compound, symmetry, system, expt., functional, volume [Å³/atom]
SnRaCl₃F₃, P1, -, -, r2SCAN meta-GGA, 25
ordered Sr₂Cd₀.₅Hg₀.₅As₂, Cm, -, -, vdW-DF2, 32
ordered In₀.₂₅Ga₀.₇₅Sb₀.₅As₀.₅, P3m1, -, -, DFT-LDA, 26
B19 PtMo, -, -0.5% [001] uniaxial strain, -, MEAM (force field), 15
Sr3OTe2, P-3m1, -, -, DFT-LDA, 28
MgSrCa₂, Cmmm, -, -, PET-MAD-S 1.6 (machine-learned potential), 41
Sn₂MgS₂Se, Immm, -, -, HSE06 hybrid DFT, 23
ordered Mg₀.₂Hg₀.₈S₀.₂Te₀.₈, I-4m2, at p = 1.5 GPa, -, HSE06 hybrid DFT, 32
Co4FeRu3, Im-3m, -, -, SCAN+rVV10, 12
GaAl3N3As, Pm, -, -, DFT-LDA, 13
chalcopyrite zinc tin diarsenide, -, -, volume = 25.04 Å³/atom (diffraction), PET-OMat-S+D3(BJ) (machine-learned potential), 25
Cd2Mg3S2Te3, R3m, -, -, rSCAN, 30
WNbSiC₃, P3m1, ε_biax = +0.8% in the (10-10) plane, -, DFT-LDA, 12
NiCo₄, Immm, ε_biax = +2.4% in the (100) plane, -, MEAM (force field), 11
Al₃In₃P₅As, Cm, -, -, HSE06 hybrid DFT, 23
pyrite-type magnesium ditelluride, Pa-3, -, volume = 28.89 Å³/atom (diffraction), DFT (PBEsol), 29